Calculated properties

barium scandium oxide (BaSc2O4) (space group #15) | DFT-HSE06 | calculated lowest direct bandgap 5.60 eV | calculated band-gap energy (incl. SOC) 5.59 eV
lithium yttrium sulfide (Li5YS4) (space group #10) | r2SCANh | calculated lowest direct bandgap 3.52 eV | calculated band-gap energy (incl. SOC) 3.50 eV | density ρ 2.40 g/cm^3 | energy above the lowest-energy combination of other phases 17 meV/atom
silver zinc indium telluride (AgZn2InTe4) (space group #82) | DFT-HSE06 | calculated lowest direct bandgap 1.29 eV | calculated band-gap energy (incl. SOC) 1.01 eV
beta-lithium orthophosphate (space group #31) | DFT-HSE06 | calculated lowest direct bandgap 8.13 eV; vs observed: Li3PO4 (Pnma): optical gap 8.16 eV (single crystal, 293 K, optical absorption edge at K = 100 cm-1)
SrPrCuSe3 (space group Pnma) | DFT-HSE06 (remark: 4f levels left out) | calculated lowest direct bandgap 1.82 eV | calculated band-gap energy (incl. SOC) 1.76 eV
Bi4Te3S3 (space group #160) | DFT-HSE06 | calculated lowest direct bandgap 0.74 eV; vs observed: Bi2Te1.5S1.5 (alloy, R-3m): band gap 0.2 eV (ARPES at 10-80 K)
cadmium zinc oxide (Cd4ZnO5) (space group #36) | DFT-HSE06 | calculated lowest direct bandgap 1.29 eV | calculated band-gap energy (incl. SOC) 1.27 eV | density ρ 6.47 g/cm^3 | energy above the lowest-energy combination of other phases 18 meV/atom; vs observed: Cd0.8Zn0.2O (alloy, Fm-3m): optical gap 2.52 eV (film, Optical gap)
double perovskite tricalcium tungstate | HSEsol | calculated lowest direct bandgap 4.96 eV | calculated band-gap energy (incl. SOC) 4.70 eV | density ρ 5.30 g/cm^3 | energy above the lowest-energy combination of other phases 14 meV/atom; vs observed: band gap 3.6 eV (powder, diffuse reflectance)
tetragonal perovskite strontium hafnium oxide | DFT-HSE06 | calculated lowest direct bandgap 5.79 eV | calculated band-gap energy (incl. SOC) 5.64 eV | density ρ 7.62 g/cm^3 | energy above the lowest-energy combination of other phases 8 meV/atom; vs observed: SrHfO3 (Pnma): band gap 6.1 eV (film, spectroscopic ellipsometry); SrHfO3 (cubic perovskite, Pm-3m): band gap 6.1 eV; SrHfO3 (orthorhombic perovskite, Pnma): density 7.6 g/cm³
lanthanum bismuth oxide (La2Bi4O9) (space group #5) | DFT-r2SCAN | calculated lowest direct bandgap 2.07 eV
gadolinium zirconate pyrochlore | DFT-HSE06 | calculated lowest direct bandgap 4.79 eV | density ρ 6.87 g/cm^3 | energy above the lowest-energy combination of other phases 15 meV/atom
SrBiO3 (space group R3) | DFT-HSE06 | calculated lowest direct bandgap 2.96 eV | calculated band-gap energy (incl. SOC) 2.89 eV
potassium zinc gallium fluoride (KZnGaF6) (space group #149) | DFT-r2SCAN | calculated lowest direct bandgap 5.84 eV
cesium mercury gallium selenide (CsHg4Ga5Se12) (space group #1) | DFT-HSE06 | calculated lowest direct bandgap 1.76 eV | calculated band-gap energy (incl. SOC) 1.68 eV
OsSbTe (space group #14) | DFT-HSE06 | calculated lowest direct bandgap 1.85 eV | calculated band-gap energy (incl. SOC) 1.47 eV | density ρ 11.06 g/cm^3 | energy above the lowest-energy combination of other phases -20 meV/atom; vs observed: density 10.96 g/cm³ (arsenopyrite type, 298 K, X-ray density)
Ba3In2Sb4 (space group Pnnm) | DFT-HSE06 | calculated lowest direct bandgap 0.47 eV
CdK3B5O10 (space group #14) | DFT-HSE06 | calculated lowest direct bandgap 5.73 eV | calculated band-gap energy (incl. SOC) 5.67 eV
half-Heusler RhThSb | DFT-HSE06 | calculated lowest direct bandgap 1.65 eV | calculated band-gap energy (incl. SOC) 1.14 eV
cadmium zinc telluride (Cd3ZnTe4) (space group #121) | DFT-HSE06 | calculated lowest direct bandgap 1.71 eV
Mg2CdTeO6 (space group R3) | DFT-HSE06 | calculated lowest direct bandgap 3.95 eV
BaSnS3 (space group Pnma) | DFT-HSE06 | calculated lowest direct bandgap 2.01 eV | calculated band-gap energy (incl. SOC) 1.77 eV | density ρ 4.73 g/cm^3 | energy above the lowest-energy combination of other phases 24 meV/atom; vs observed: BaSnS3 (monoclinic): density 4.14 g/cm³ (experimental)
Cu2ZnSiS4 (CZSiS) (space group #31) | r2SCANh | calculated lowest direct bandgap 2.53 eV | density ρ 4.03 g/cm^3 | energy above the lowest-energy combination of other phases -22 meV/atom; vs observed: smallest direct gap 3.32 eV (wurtz-stannite, 300 K), density 3.94 g/cm³ (orthorhombic)
farringtonite magnesium orthophosphate (space group #14) | DFT-HSE06 | calculated lowest direct bandgap 7.19 eV
potassium lead telluride (K2Pb2Te3) (space group #15) | DFT-HSE06 | calculated lowest direct bandgap 1.17 eV